DFT results

zinc-blende BeS in F-43m was studied in PBEsol+D3(BJ), where its modulus of rigidity (Hill average) equals 69.55 GPa, its E_VRH equals 171.6 GPa, its elastic constant C44 equals 87.48 GPa, its polycrystalline transverse sound velocity equals 5.256 km s⁻¹ and its Debye temperature from elastic wave velocities equals 727.4 K.

A 2D form of PtPdSe₂S₂ (+0.8% biaxial strain in its plane) was studied in AM05 (remark: doubtful), where its hole conductivity effective mass (directional harmonic mean) equals 1.940 m_0.

intermetallic CoAl in #166 (spins alternating (10-11) planes) was studied in DFT-PBE, where its electronic DOS in a window of about ±0.4 eV centered on the Fermi energy equals 1.087 states/eV per atom, its maximum local spin moment equals 0.000 μ_B and its ΔE vs. the FM-initialized calculation equals 19.98 meV per Co atom.

InB₂AsBi₂ in #8 was studied in PET-OMAD-S (machine-learned potential), where its lowest q = 0 optical phonon frequency ν_opt (minus sign if imaginary) equals 20.53 1/cm.

intermetallic Ru₃Ni₂ in #71 was studied in PW91, where its electronic DOS in a window of about ±0.2 eV centered on the Fermi energy equals 1.400 states/eV per atom.

In2GaAlN4 in R3m was studied in PBE+D3(BJ), where its ΔE_f equals -0.42 eV atom⁻¹.

Ag2CuSn in P3m1 was studied in DFT-PBE, where its electronic DOS in a window of about ±0.2 eV centered on the Fermi energy equals 0.326 states/eV per atom.

Within DFT (LDA), GeBi2Ga2Te7 in P3m1 (at 6 GPa) is found to have a V/N of 25.3 A^3/atom.

Within HSE06@PBE, MgHgS₂ (magnesium mercury sulfide) in #160 (-0.8% uniaxial strain along [11-20]) is found to have a theoretical direct band gap of 1.761 eV.

Within DFT (LDA), SnSi3C4 in P-43m (-1% uniaxial strain along [111]) is found to have a strain energy E_s of 1.672 meV/atom and a uniaxial tensile stress (negative in compression) of -4.791 GPa.

Within DFT-PBEsol, InGaAlN₃ (indium gallium aluminum nitride) in #156 is found to have a cell length a of 3.259 angstrom, a length of lattice vector c of 8.082 angstrom, a density of 5.665 g cm⁻³, a nearest-neighbor distance averaged over all atoms of 1.949 angstrom, a distance from gallium to the closest atom in its first coordination shell of 1.952 angstrom and a maximum first-shell bond length around gallium of 1.985 angstrom.

Within DFT-PBEsol, CdZn₃S₃Se in #6 (+1.5% biaxial strain in the (001) plane) is found to have a strain energy E_s of 3.129 meV/atom and an average in-plane stress (σ_xx + σ_yy)/2 (tensile > 0) of 1.704 GPa.

Within DFT-PBEsol, t-Te (-1.6% uniaxial strain along [1-100]) is found to have a strain energy E_s of 0.878 meV/atom and a uniaxial tensile stress (negative in compression) of -0.529 GPa.

Within PET-OMAD-S (machine-learned potential), Pd2InBi in Pmn21 is found to have a ΔE_f of -0.41 eV atom⁻¹.

Within DFT-PBEsol, hexagonal La2O3 in P-3m1 (at 6 GPa) is found to have a theoretical bandgap energy of 3.77 eV. When La2O3 (P-3m1) at ambient pressure is measured, the band gap is 5.4 eV.

ZnIn₂S₄ (zinc indium sulfide) in #82 (on the lattice of ZnGa2S4) was studied in PBE+D3, where its theoretical direct band gap equals 1.548 eV. In experiments on unstrained ZnIn2S4 (hexagonal, P63mc), the optical gap is 2.44 eV (powder, hydrothermal flower-like particles about 1 um across, approximate value, UV-vis diffuse reflectance).

Within GFN1-xTB (tight binding), AlGa₂P₃ (aluminum gallium phosphide) in #119 (+3% biaxial strain in the (001) plane) is found to have a V/N of 22.7 A^3/atom.

HCl in I4mm (at 4 GPa) was studied in r2SCAN+D3(BJ) (remark: doubtful), where its V/N equals 14.7 A^3/atom. When HCl (Cmc21) at ambient pressure is measured, the volume is 19.77 Å³/atom (diffraction).

Ni₂AsBr in #115 (+3.6% uniaxial strain along [100]) was studied in DFT-PBEsol, where its V/N equals 18.2 A^3/atom.

Within PBE+SOC, BaPbZr₂O₆ (barium lead zirconium oxide) in #25 is found to have a theoretical bandgap energy of 3.30 eV.

Within WC, intermetallic NiAgCu₂ in #166 is found to have a net magnetic moment μ of 0.00 μB per atom.

Within PET-OMAD-S (machine-learned potential), Sc2InN3 in Immm (+2.4% biaxial strain in the (001) plane, other dimensions held) is found to have a lowest q = 0 optical phonon frequency ν_opt (minus sign if imaginary) of 130.7 1/cm.

Within DFT-PBEsol, YBaCuFeO₅ in #99 (+2.4% biaxial strain in the (001) plane) is found to have a net magnetic moment μ of 0.49 μB per atom.

Within PET-OMat-S (machine-learned potential), double perovskite Ba₂LiOsO₆ (+0.75% biaxial strain in the (111) plane) is found to have a strain energy E_s of 0.779 meV/atom and an average in-plane stress (σ_xx + σ_yy)/2 (tensile > 0) of 1.227 GPa.

Ag₂In₂IClBr₂ in #99 was studied in DFT (LDA), where its CBM effective mass equals 0.45 m_0.

Within DFT-PBEsol, NiCuAl3 in P3m1 (+2.4% shear strain between [1-100] and [0001]) is found to have a nearest-neighbor distance averaged over all atoms of 2.426 angstrom, a distance from copper to the closest atom in its first coordination shell of 2.445 angstrom and a maximum first-shell bond length around copper of 2.773 angstrom.

Within DFT-PBE, B2 NiAl (-1% biaxial strain in the (001) plane) is found to have a V/N of 12.1 A^3/atom. In experiments on unstrained NiAl (Pm-3m), the volume is 11.96 Å³/atom (diffraction).

Within vdW-DF-cx, hexagonal BaVS3 in P63/mmc is found to have an electronic DOS in a window of about ±0.2 eV centered on the Fermi energy of 0.677 states/eV per atom, a near-E_F spin polarization of 81.93 % and a maximum local spin moment of 0.781 μ_B.

Pt₃Se₄Te₂ in #156 (+2% biaxial strain in the (0001) plane) was studied in rev-vdW-DF2, where its cell length a equals 3.970 angstrom, its length of lattice vector c equals 14.62 angstrom, its density equals 9.621 g cm⁻³, its nearest-neighbor distance averaged over all atoms equals 2.615 angstrom, its distance from tellurium to the closest atom in its first coordination shell equals 2.667 angstrom and its maximum first-shell bond length around tellurium equals 2.674 angstrom.

Within DFT-PBE, ZrSiC₂ in #186 is found to have a CBM effective mass of 0.23 m_0.

MoTiN₂ (molybdenum titanium nitride) in #160 was studied in r2SCAN+rVV10, where its electronic DOS in a window of about ±0.2 eV centered on the Fermi energy equals 0.519 states/eV per atom and its mean Fermi speed equals 2.503 10⁵ m/s.

Within EAM (force field), intermetallic Fe₂Co₃Ni₃ in #115 is found to have a modulus of rigidity (Hill average) of 60.30 GPa, an E_VRH of 160.7 GPa, an elastic constant C11 of 193.3 GPa, an elastic constant C12 of 143.7 GPa, an elastic constant C13 of 143.1 GPa and an elastic constant C33 of 192.9 GPa.